compound	symmetry	system	method	remark	result	measured
layered LiCoO2	R-3m	+1.5% uniaxial strain along [0001]	LDA	without LO-TO splitting	maximum zone-center phonon frequency (no LO-TO splitting) 600 cm^-1	unstrained LiCoO2 (rhombohedral layered, R-3m): highest zone-centre phonon 595 cm⁻¹ (Raman spectroscopy)
CaFCl	P4/nmm	-	LDA	-	volume per atom 16 A^3/atom	volume 17.23 Å³/atom (diffraction)
NiPtCoFe	Pmmm	-	EAM (force field)	-	shear modulus (VRH average) 51.73 GPa; Young's modulus (Voigt–Reuss–Hill average) 142.0 GPa	-
GaAlAsBi	R3m	+1% biaxial strain in the (11-20) plane	PBE	-	density of electronic states g(E) within roughly 0.2 eV on either side of the Fermi level 0.102 states/eV per atom; strain energy per atom 1.509 meV atom⁻¹; average of the two in-plane principal stresses (tension taken as positive) 0.877 GPa	-